{"compound": "manganese molybdenum cobalt germanide (MnMo2CoGe2)", "space_group": "P3m1", "method": "PBEsol", "cell volume per atom [Å³ per atom]": 13.6}
{"compound": "TaNbCN", "space_group": "Cm", "system": "pressure: 6 GPa", "method": "PET-OMAD-S (machine-learned potential)", "cell volume per atom [Å³ per atom]": 10.7}
{"compound": "α-quartz SiO2", "space_group": "P3_121", "system": "-0.75% equibiaxial strain in (0001)", "method": "PBE+D3(BJ)", "cell volume per atom [Å³ per atom]": 12.0, "measured": "unstrained SiO2 (P3121): volume = 12.56 Å³/atom (diffraction)"}
{"compound": "3C-SiC", "space_group": "F-43m", "system": "+3% uniaxial strain along [110]", "method": "vdW-DF-cx", "cell volume per atom [Å³ per atom]": 10.8, "measured": "unstrained SiC (F-43m): volume = 10.35 Å³/atom (diffraction)"}
{"compound": "SnGe2", "space_group": "P3m1", "method": "GFN1-xTB (tight binding)", "cell volume per atom [Å³ per atom]": 27.1}
{"compound": "α-Ta5Si3", "system": "-1.6% equibiaxial strain in (001)", "method": "PET-OMat-S (machine-learned potential)", "cell volume per atom [Å³ per atom]": 15.7, "measured": "unstrained Ta5Si3 (I4/mcm): volume = 15.76 Å³/atom (diffraction)"}
{"compound": "Zr2Mo2C3Si", "space_group": "P6_3mc", "system": "-3% axial strain in the [0001] direction", "method": "r²SCAN", "cell volume per atom [Å³ per atom]": 12.7}
{"compound": "bismuth aluminum oxide (BiAlO3)", "space_group": "P4mm", "method": "rev-vdW-DF2", "cell volume per atom [Å³ per atom]": 11.9}
{"compound": "ordered Ba0.5Sr0.5O", "space_group": "P4/mmm", "method": "PBE", "cell volume per atom [Å³ per atom]": 20.3}
{"compound": "lithium gallium oxide (LiGaO2)", "space_group": "Pna2_1", "system": "-1.5% axial strain in the [010] direction", "method": "MACE-MPA-0+D3(BJ) (machine-learned potential)", "cell volume per atom [Å³ per atom]": 10.8, "measured": "unstrained LiGaO2 (Pna21): volume = 10.75 Å³/atom (diffraction)"}
{"compound": "chalcopyrite CuGaSe2", "system": "+3% equibiaxial strain in (001)", "method": "PBE", "cell volume per atom [Å³ per atom]": 23.4, "measured": "unstrained CuGaSe2 (I-42d): volume = 21.76 Å³/atom (293 K, diffraction)"}
{"compound": "ordered Hf0.75Zr0.25O2", "space_group": "P-4m2", "method": "PBE", "cell volume per atom [Å³ per atom]": 11.4}
{"compound": "beryllium lead arsenide (BePbAs2)", "space_group": "R3m", "method": "revTPSS", "cell volume per atom [Å³ per atom]": 23.5}
{"compound": "Janus PtSSe", "space_group": "P3m1", "method": "PBE+D3(BJ)", "cell volume per atom [Å³ per atom]": 18.4}
{"compound": "cubic K2ReBr6", "method": "PET-OMat-S (machine-learned potential)", "remark": "not the ground state", "cell volume per atom [Å³ per atom]": 33.6, "measured": "volume = 31.65 Å³/atom (diffraction)"}
{"compound": "Mg3ZnO4", "space_group": "P4/mmm", "method": "PET-OMAD-S (machine-learned potential)", "cell volume per atom [Å³ per atom]": 9.5}
{"compound": "Mo4S5SeTe2", "space_group": "P3m1", "system": "at 2 GPa", "method": "PBE+D3(BJ)", "cell volume per atom [Å³ per atom]": 18.4}
{"compound": "Ag-Cu-Al compound AgCu4Al5", "space_group": "C2/m", "system": "+3.6% axial strain in the [010] direction", "method": "PBE", "cell volume per atom [Å³ per atom]": 15.1}
{"compound": "gallium phosphide (GaP)", "method": "GFN1-xTB (tight binding)", "cell volume per atom [Å³ per atom]": 22.5, "measured": "volume = 20.24 Å³/atom (diffraction)"}
{"compound": "Ni-Mg compound NiMg", "space_group": "Pm-3m", "method": "PET-MAD-S 1.6 (machine-learned potential)", "cell volume per atom [Å³ per atom]": 13.6}
{"compound": "ordered Zr0.2Ti0.8N", "space_group": "Immm", "system": "pressure: 3 GPa", "method": "PBEsol", "cell volume per atom [Å³ per atom]": 9.7}
{"compound": "ordered Ge0.25Si0.75O2", "space_group": "P2/m", "system": "-2% equibiaxial strain in (010)", "method": "PBEsol", "cell volume per atom [Å³ per atom]": 8.0}
{"compound": "MnCr2TiO6", "space_group": "R3", "method": "PET-OMat-S (machine-learned potential)", "cell volume per atom [Å³ per atom]": 10.7}
{"compound": "theta-CuGa2", "space_group": "P4/mmm", "system": "-1.5% biaxial strain in the (001) plane", "method": "PBEsol", "cell volume per atom [Å³ per atom]": 14.7, "measured": "unstrained CuGa2 (P4/mmm): volume = 15.59 Å³/atom (diffraction)"}